Debye temperature: theory against experiment

α-Ca. Calculations give 218.4 K with GGA-PBE, 207.9 K with LDA, 256 K with PBE0, 214.8 K with GGA-PBEsol and 239 K with HSE. Experiment gives 230 K (fcc, low-temperature value), 234 K (fcc, 0 K, calorimetric), 229 K (calorimetric, limit T to 0 K) and 220 K (calorimetric, from specific heat between 1/3 and 2/3 of theta).

wurtzite GaN (P63mc). Calculations give 622.4 K with PET-MAD-S 1.6 (machine-learned potential), 636 K with r²SCAN, 616.4 K with GGA-PBEsol, 643.1 K with HSE and 624.9 K with LDA. Measurements give 600 K (wurtzite).

berthierite (FeSb2S4). Calculations give 231 K with PBE0, 178 K with B3LYP, 242 K with r2SCAN0, 313 K with LDA and 306 K with GGA-PBEsol. In the lab it is 247 K (orthorhombic berthierite, ceramic, calorimetric, heat capacity below 6 K).

MnCuAs (Pnma). Calculations give 306 K with r²SCAN. In the lab it is 274 K (orthorhombic TiNiSi-type, single crystal, calorimetric, low-temperature heat capacity fit).

cubic ZrC. Calculations give 710 K with GGA-PBEsol, 697 K with GGA-PBE, 714.7 K with r²SCAN, 719.9 K with LDA and 738 K with PBE0. In the lab it is 700 K (from elastic constants, per gram-atom basis, average or preferred value), 587 K (diffraction) and 699 K (experimental value quoted from Chang).

cubic VO. Calculations give 620 K with r2SCAN+D4, 686 K with HSE06+D3, 616 K with r²SCAN, 663 K with HSE and 671 K with r2SCANh. Measurements give 614 K.

InTe (I4/mcm). Calculations give 168.7 K with GGA-PBEsol and 172 K with LDA. In the lab it is 169 K (single crystal, calorimetric, T^3 term of the specific heat).

pyrite-type PtAs2. Calculations give 370 K with GGA-PBEsol, 398 K with PBE0, 384.2 K with r²SCAN, 354.1 K with GGA-PBE and 394 K with HSE. Experiment gives 325 K (approximate).

PbTiO3 (P4mm). Calculations give 347.5 K with GGA-PBEsol. Measurements give 337 K (polycrystal, calorimetric, specific heat).

Y5Ge3 (P63/mcm). Calculations give 357 K with r²SCAN. Measurements give 175 K (characteristic temperature).

CaB6 (Pm-3m). Calculations give 906.4 K with LDA, 900.5 K with GGA-PBE, 932.5 K with HSE, 894.8 K with GGA-PBEsol and 935.9 K with r²SCAN. Experiment gives 700 K (diffraction, x-ray) and 1085 K.

BN (F-43m). Calculations give 1902 K with GGA-PBEsol, 1936 K with r²SCAN, 1888 K with GGA-PBE, 1704 K with MACE-MPA-0 (machine-learned potential) and 1935 K with LDA. In the lab it is 1700 K (zincblende), 1730 K (cubic, zinc blende) and 1860 K (calorimetric, T→0 limit from published cryogenic heat capacities).

Pu2C3-type Ce2C3. Calculations give 436 K with r²SCAN. Measurements give 199 K and 344 K (296 K, neutron diffraction).

β-ZnP2 (P21/c). Calculations give 443 K with r²SCAN. Measurements give 288 K (β, monoclinic).

kesterite Cu2ZnSnS4. Calculations give 321 K with r2SCAN, from the elastic constants and 325 K with r²SCAN. Measurements give 294 K (polycrystal, calorimetric, relaxation calorimetry) and 302 K (single crystal, calorimetric, heat capacity below 7 K).

hcp Cd. Calculations give 196 K with vdW-DF-cx, 187 K with r²SCAN, 232 K with PBE0, 205 K with LDA and 206 K with HSE. Experiment gives 160 K (calorimetric, from Cv measurements), 209 K (A3) and 172 K (298 K, calorimetric, fitted to room-temperature data).